Task: estimate the GGA-PBEsol result for ordered In0.625Al0.375P0.5Sb0.5 in R3m (+0.8% biaxial strain in the (0001) plane).
Answer: strain energy Es 1.264 meV atom⁻¹ and average in-plane stress (σxx + σyy)/2 (tensile > 0) 0.902 GPa

Q: What does HSE give for CdTiO3 in Pnma?
A: The calculated energy gap is 3.8 eV.
In the lab, it shows a band gap of 2.8 eV (powder, diffuse reflectance).

Q: What does GLLB-SC give for C2H6N10O2 in P-1 (at 6 GPa)?
A: The calculated lowest direct bandgap is 4.522 eV.

Q: What does r²SCAN give for FrCsMnF5 in Pmmm?
A: The transverse sound velocity vt of the polycrystalline aggregate is 1.659 km s⁻¹ and the Debye temperature from elastic wave velocities is 195.3 K.

Q: What does GGA-PBEsol give for Sc4RuNi2Zn in R-3m (remark: without LO-TO splitting)?
A: The highest-frequency Γ mode without LO–TO splitting is 265 cm⁻¹.

Q: What does HSE give for inverse Heusler Mn2CoAl (remark: doubtful)?
A: The largest local spin magnetic moment μ_spin is 3.722 μB.

Q: What does N12 give for Rh7Zn in Fm-3m?
A: The bulk modulus K is 249 GPa.

Q: What does MS-B86bl give for BiNiO3 in R3m?
A: The net magnetic moment μ is 0.2 μ_B/atom.

Q: What does r²SCAN give for Sr2LuRuO6 in P4/mmm (remark: not the ground state)?
A: The enthalpy of formation is -2.6 eV atom⁻¹.

Q: What does HISS give for BaSr2Hg4 in Immm?
A: The D(E) averaged from about 0.2 eV below to about 0.2 eV above EF is 0.690 states/eV per atom.

Task: estimate the r²SCAN+D3(BJ) result for LiH4PCO3 in P21/c (+2.4% uniaxial strain along [010]).
Answer: me* 0.61 m_e

Task: estimate the r²SCAN result for PdAgZnTl in F-43m.
Answer: D_calc 11.52 g/cm^3, ⟨dNN⟩ 2.830 Å, a-axis lattice constant 6.535 Å and ⟨d⟩ from the Tl site to its 8 NNs 2.830 Å

Task: estimate the PBEsol+SOC result for UNCl in P4/nmm (remark: doubtful).
Answer: D(E) averaged from about 0.2 eV below to about 0.2 eV above EF 1.480 states/eV per atom

Task: estimate the MN15-L result for PdCu2Si in Amm2 (remark: doubtful).
Answer: mean magnitude of the group velocity on the Fermi surface 7.351 10⁵ m/s

Task: estimate the r²SCAN result for CeNiSi in P6_3/mmc.
Answer: Hill shear modulus 39.00 GPa, E_VRH 104.7 GPa, single-crystal elastic constant C11 181.5 GPa, single-crystal elastic constant C12 106.1 GPa, single-crystal elastic constant C13 81.04 GPa and single-crystal elastic constant C33 125.3 GPa

Q: What does PET-MAD-S 1.6 (machine-learned potential) give for ordered Al0.875Ga0.125P0.25As0.75 in Pmm2?
A: The Hill shear modulus is 41.72 GPa, the E_VRH is 104.4 GPa, the Poisson's ratio from the Hill-averaged bulk and shear moduli is 0.251, the HV (empirical estimate) is 6.299 GPa, the isotropic aggregate VP is 5.915 km s⁻¹ and the transverse sound velocity vt of the polycrystalline aggregate is 3.412 km s⁻¹.

Task: estimate the HSE result for Hf4O in Pm-3m.
Answer: calculated energy gap 0.0 eV

Task: estimate the r²SCAN50 result for C26H10N4 in P-1 (remark: doubtful: the k-mesh, or the interpolation on it, may be too coarse).
Answer: calculated energy gap 2.6 eV

Task: estimate the r²SCAN+rVV10 result for ordered ReCoPdGa0.5Al0.5 in P-4m2.
Answer: D(E) averaged from about 0.2 eV below to about 0.2 eV above EF 0.537 states/eV per atom, spin polarization P close to the Fermi level -5.89 % and largest local spin magnetic moment μ_spin 1.532 μB

Task: estimate the r²SCAN result for Mn3Pt7 in C2/m (-1% uniaxial strain along [010]).
Answer: a-axis lattice constant 14.27 Å, unit-cell edge length b 3.889 Å, c lattice constant 5.529 Å, D_calc 16.95 g/cm^3, ⟨dNN⟩ 2.723 Å and shortest Pt–neighbor distance in the first coordination shell 2.708 Å

Q: What does MACE-MPA-0 (machine-learned potential) give for CoNi2Cu3Sn6 in P3m1?
A: The enthalpy of formation is -0.1 eV atom⁻¹.

Task: estimate the GGA-PBEsol result for Ti3Bi2Sb in Cmcm.
Answer: enthalpy of formation -0.3 eV atom⁻¹

Task: estimate the r²SCAN+D3(BJ) result for VSnPtS6 in Cm.
Answer: enthalpy of formation -0.7 eV atom⁻¹

Task: estimate the r²SCAN result for Ag6SeO6 in R-3 (+2% biaxial strain in the (11-20) plane).
Answer: atomic volume 14 Å^3/atom

Task: estimate the optB86b-vdW result for IrCoRhAl4 in Amm2 (+1% biaxial strain in the (001) plane).
Answer: calculated energy gap 0.0 eV

Q: What does HSE06+BSE give for Ca2Zr3O8 in C2/m?
A: The Eb (lowest direct exciton) is 0.793 eV, the energy of the first bright exciton is 4.831 eV and the 589 nm refractive index with excitonic contributions included is 2.050.

Task: estimate the r²SCAN result for MnIrCoAl in P4222.
Answer: D_calc 10.79 g/cm^3, ⟨dNN⟩ 2.545 Å, a-axis lattice constant 5.895 Å and c lattice constant 5.899 Å

Task: estimate the HSE result for Co2AuCuSn4 in P-3m1.
Answer: lowest zone-center optical phonon frequency (negative if imaginary) 66.14 cm⁻¹

Task: estimate the GGA-PBEsol result for CaMn2P2 in I4/mmm (-1% biaxial strain in the (001) plane).
Answer: calculated energy gap 0.0 eV

Task: estimate the rev-vdW-DF2 result for Hf3SSe3Te2 in Cm (+1.6% biaxial strain in the (100) plane).
Answer: D(E) averaged from about 0.2 eV below to about 0.2 eV above EF 0.091 states/eV per atom, strain energy Es 1.976 meV atom⁻¹ and average in-plane stress (σxx + σyy)/2 (tensile > 0) 0.831 GPa

Q: What does DFT-LDA give for ZnRhF6 in R-3?
A: The net magnetic moment μ is 0.1 μ_B/atom.

Task: estimate the PET-OMat-S (machine-learned potential) result for Nb3VPt4Si4 in Pm.
Answer: Hill shear modulus 85.63 GPa, E_VRH 225.9 GPa, Poisson's ratio from the Hill-averaged bulk and shear moduli 0.319, isotropic aggregate VP 5.373 km s⁻¹, transverse sound velocity vt of the polycrystalline aggregate 2.768 km s⁻¹ and Debye temperature from elastic wave velocities 373.1 K